Computed values

* indium(III) phosphide (InP) (P6_3mc, No. 186), using the InAs cell parameters: DFT-PBEsol shear modulus (Hill average) 30.43 GPa, Young's modulus (Hill average) 72.61 GPa, elastic constant C11 84.00 GPa, elastic constant C12 21.89 GPa, elastic constant C13 12.37 GPa, elastic constant C33 93.50 GPa; vs lab value: unstrained InP (F-43m): shear modulus 33 GPa; unstrained InP (zincblende, F-43m): Young's modulus 92 GPa (single crystal, 300 K, any direction within (111) plane, derived from measured elastic constants, ultrasound velocity)
* In2GaAl3P6 (Cm, No. 8): MACE-MPA-0 (machine-learned potential) shear modulus (Hill average) 38.95 GPa, Young's modulus (Hill average) 101.3 GPa
* ordered Ta0.5Nb0.5C (Imm2, No. 44): PET-MAD-S 1.6 (machine-learned potential) shear modulus (Hill average) 89.74 GPa, Young's modulus (Hill average) 238.3 GPa, Poisson's ratio (Hill average) 0.328, longitudinal speed of sound in a polycrystal 5.743 km/s, transverse speed of sound in a polycrystal 2.906 km/s, elastic Debye temperature 428.0 K
* trigonal tellurium: DFT-PBE shear modulus (Hill average) 16.25 GPa, Young's modulus (Hill average) 39.53 GPa, elastic constant C11 32.83 GPa, elastic constant C12 7.84 GPa, elastic constant C13 21.84 GPa; vs lab value: shear modulus 16 GPa (trigonal), Young's modulus 43 GPa (trigonal), C11 32.7 GPa (trigonal, single crystal), C12 8.6 GPa (trigonal, single crystal, constant electric field), C13 25.7 GPa (trigonal, single crystal, 298 K)
* MoAg (Cmmm, No. 65): PET-MAD-S 1.6 (machine-learned potential) shear modulus (Hill average) 44.01 GPa, Young's modulus (Hill average) 120.6 GPa, Poisson's ratio (Hill average) 0.370, longitudinal speed of sound in a polycrystal 4.565 km/s, transverse speed of sound in a polycrystal 2.074 km/s, elastic Debye temperature 273.2 K
* 2H-silicon carbide (P6_3mc, No. 186): SevenNet-l3i5 (machine-learned potential) shear modulus (Hill average) 122.8 GPa, Young's modulus (Hill average) 309.7 GPa, elastic constant C11 392.5 GPa, elastic constant C12 152.7 GPa, elastic constant C13 98.49 GPa, elastic constant C33 459.6 GPa; vs lab value: SiC (hexagonal, P63mc): Young's modulus 400 GPa; SiC (phase not stated): shear modulus 181 GPa (ceramic, 99.99% purity)
* ordered W0.5Mo0.5O2 (P2_1/c, No. 14): PET-MAD-S 1.6 (machine-learned potential) shear modulus (Hill average) 145.4 GPa, Young's modulus (Hill average) 370.5 GPa, Poisson's ratio (Hill average) 0.274, longitudinal speed of sound in a polycrystal 7.343 km/s, transverse speed of sound in a polycrystal 4.096 km/s, elastic Debye temperature 610.9 K
* ZrIr4In (F-43m, No. 216): PET-OMat-S (machine-learned potential) shear modulus (Hill average) 65.61 GPa, Young's modulus (Hill average) 179.1 GPa, elastic constant C11 285.6 GPa, elastic constant C12 188.2 GPa, elastic constant C44 80.09 GPa
* Hf3Ti2CrN6 (Pm, No. 6): PET-OMat-S (machine-learned potential) shear modulus (Hill average) 134.6 GPa, Young's modulus (Hill average) 339.6 GPa, Poisson's ratio (Hill average) 0.262, longitudinal speed of sound in a polycrystal 6.449 km/s, transverse speed of sound in a polycrystal 3.662 km/s, elastic Debye temperature 552.1 K
* B2 CoTi (Pm-3m, No. 221): DFT (LDA) (remark: doubtful) shear modulus (Hill average) 39.58 GPa, Young's modulus (Hill average) 111.8 GPa, elastic constant C11 239.5 GPa, elastic constant C12 197.0 GPa, elastic constant C44 59.91 GPa, Poisson's ratio (Hill average) 0.412; vs lab value: shear modulus 54 GPa, Young's modulus 143 GPa, C11 203 GPa (rectangular parallelepiped resonance), C12 129 GPa (rectangular parallelepiped resonance), C44 68 GPa (rectangular parallelepiped resonance)
* wurtzite SiGe (P63mc): optB88-vdW shear modulus (Hill average) 55.82 GPa, Young's modulus (Hill average) 132.9 GPa, energy relative to the Pmm2 structure 20.82 meV/atom
* In2AlSbAs2 (Imm2, No. 44), using the In2GaSbAs2 cell parameters: PET-OMat-S (machine-learned potential) shear modulus (Hill average) 26.20 GPa, Young's modulus (Hill average) 66.55 GPa, Poisson's ratio (Hill average) 0.270, longitudinal speed of sound in a polycrystal 4.109 km/s, transverse speed of sound in a polycrystal 2.307 km/s, elastic Debye temperature 246.8 K
* K3SI (R3, No. 146): PET-MAD-S 1.6 (machine-learned potential) shear modulus (Hill average) 6.03 GPa, Young's modulus (Hill average) 15.60 GPa, elastic constant C11 20.13 GPa, elastic constant C12 8.91 GPa, elastic constant C13 9.64 GPa, elastic constant C33 16.41 GPa
* rock-salt InN (Fm-3m): DFT (LDA) shear modulus (Hill average) 109.0 GPa, Young's modulus (Hill average) 275.3 GPa, elastic constant C11 308.4 GPa, elastic constant C12 136.1 GPa, elastic constant C44 127.6 GPa
* sodium antimonate (NaSbO3) (P4/mbm, No. 127): MACE-MPA-0 (machine-learned potential) shear modulus (Hill average) 95.52 GPa, Young's modulus (Hill average) 232.6 GPa, energy relative to the Pnma structure 24.00 meV/atom, Poisson's ratio (Hill average) 0.217, longitudinal speed of sound in a polycrystal 7.024 km/s, transverse speed of sound in a polycrystal 4.222 km/s
* Mg2CdZnO4 (I4/mmm, No. 139): MACE-MPA-0 (machine-learned potential) shear modulus (Hill average) 69.32 GPa, Young's modulus (Hill average) 179.1 GPa, highest zone-centre vibration of the computed cell 549.1 cm⁻¹, energy relative to the P4mm order with 29% unlike pairs 17.50 meV/atom
* copper(I) aluminate (CuAlO2) (P3m1, No. 156): MACE-MPA-0 (machine-learned potential) shear modulus (Hill average) 35.55 GPa, Young's modulus (Hill average) 94.37 GPa, elastic constant C11 191.6 GPa, elastic constant C12 94.40 GPa, elastic constant C13 52.98 GPa, elastic constant C33 99.63 GPa
* Ga5As4Sb (Cm): PET-OMat-S (machine-learned potential) shear modulus (Hill average) 35.76 GPa, Young's modulus (Hill average) 88.23 GPa
* disodium oxide (Na2O) (Fm-3m, No. 225): PET-OMAD-S (machine-learned potential) shear modulus (Hill average) 29.86 GPa, Young's modulus (Hill average) 74.42 GPa, elastic constant C11 105.6 GPa, elastic constant C12 20.48 GPa, elastic constant C44 23.49 GPa, Poisson's ratio (Hill average) 0.246
* AgCu2Al (R3m): MACE-MPA-0 (machine-learned potential) shear modulus (Hill average) 36.09 GPa, Young's modulus (Hill average) 96.74 GPa, elastic constant C11 153.5 GPa, elastic constant C12 79.54 GPa, elastic constant C13 65.98 GPa, elastic constant C33 178.7 GPa
* rocksalt vanadium mononitride: CHGNet 0.3.0 (machine-learned potential) (remark: doubtful: the cell's symmetry or starting geometry may have kept it from a lower structure) shear modulus (Hill average) 12.25 GPa, Young's modulus (Hill average) 36.09 GPa, elastic constant C11 284.4 GPa, elastic constant C12 187.5 GPa, elastic constant C44 2.31 GPa; vs lab value: shear modulus 142 GPa (NaCl type), Young's modulus 380 GPa (cubic, 298 K); VN (cubic, Fm-3m): C11 530 GPa (epitaxial single-crystal film on MgO(001), 1.2 um thick, SAW velocity directional variation), C12 121 GPa (epitaxial single-crystal film on MgO(001), 1.2 um thick, SAW velocity directional variation), C44 132 GPa (epitaxial single-crystal film on MgO(001), 2.6 um thick, SAW velocity directional variation)
* Cu2NiAg (R3m): MACE-MPA-0 (machine-learned potential) shear modulus (Hill average) 44.81 GPa, Young's modulus (Hill average) 120.1 GPa, elastic constant C11 210.2 GPa, elastic constant C12 100.4 GPa, elastic constant C13 75.20 GPa, elastic constant C33 205.1 GPa
* LaBi (Fm-3m): PET-MAD-S 1.6 (machine-learned potential) shear modulus (Hill average) 23.10 GPa, Young's modulus (Hill average) 58.09 GPa, elastic constant C11 97.89 GPa, elastic constant C12 10.86 GPa, elastic constant C44 14.69 GPa
* BaHfPCl (R3m): PET-OMat-S (machine-learned potential) shear modulus (Hill average) 19.36 GPa, Young's modulus (Hill average) 50.15 GPa, elastic constant C11 69.44 GPa, elastic constant C12 28.17 GPa, elastic constant C13 28.12 GPa, elastic constant C33 60.69 GPa
* LiAgTa2O6 (R3): MACE-MPA-0 (machine-learned potential) shear modulus (Hill average) 64.77 GPa, Young's modulus (Hill average) 163.0 GPa, elastic constant C11 208.7 GPa, elastic constant C12 61.08 GPa, elastic constant C13 68.94 GPa, elastic constant C33 197.0 GPa
* RuMn3Se8 (R-3, No. 148): PET-OMat-S (machine-learned potential) shear modulus (Hill average) 119.0 GPa, Young's modulus (Hill average) 282.5 GPa, elastic constant C11 301.9 GPa, elastic constant C12 70.34 GPa, elastic constant C13 82.78 GPa, elastic constant C33 278.7 GPa
* Co5Pd3 (C2/m, No. 12): MEAM (force field) shear modulus (Hill average) 104.4 GPa, Young's modulus (Hill average) 277.5 GPa, Poisson's ratio (Hill average) 0.329, longitudinal speed of sound in a polycrystal 6.399 km/s, transverse speed of sound in a polycrystal 3.231 km/s, elastic Debye temperature 461.8 K
* In8N7As (Cm, No. 8): PET-MAD-S 1.6 (machine-learned potential) shear modulus (Hill average) 45.92 GPa, Young's modulus (Hill average) 122.2 GPa
* Sr2SnTiO6 (P4/mmm, No. 123): DFT-PBEsol shear modulus (Hill average) 102.4 GPa, Young's modulus (Hill average) 255.9 GPa, elastic constant C11 306.6 GPa, elastic constant C12 114.0 GPa, elastic constant C13 93.49 GPa
* Li3Au (Fm-3m, No. 225): MACE-MPA-0 (machine-learned potential) shear modulus (Hill average) 12.20 GPa, Young's modulus (Hill average) 32.66 GPa, elastic constant C11 36.46 GPa, elastic constant C12 32.51 GPa, elastic constant C44 31.82 GPa, Poisson's ratio (Hill average) 0.339
* calcium hexaboride (CaB6) (Pm-3m, No. 221), using the LaB6 cell parameters: AM05 shear modulus (Hill average) 84.35 GPa, Young's modulus (Hill average) 213.7 GPa, elastic constant C11 440.5 GPa, elastic constant C12 8.82 GPa, elastic constant C44 39.49 GPa, Poisson's ratio (Hill average) 0.267; vs lab value: unstrained CaB6 (CaB6 type, Pm-3m): Young's modulus 451 GPa
* Co5Ag6Cu (P3m1, No. 156): EAM (force field) shear modulus (Hill average) 45.46 GPa, Young's modulus (Hill average) 122.9 GPa, elastic constant C11 205.8 GPa, elastic constant C12 118.6 GPa, elastic constant C13 93.61 GPa, elastic constant C33 220.9 GPa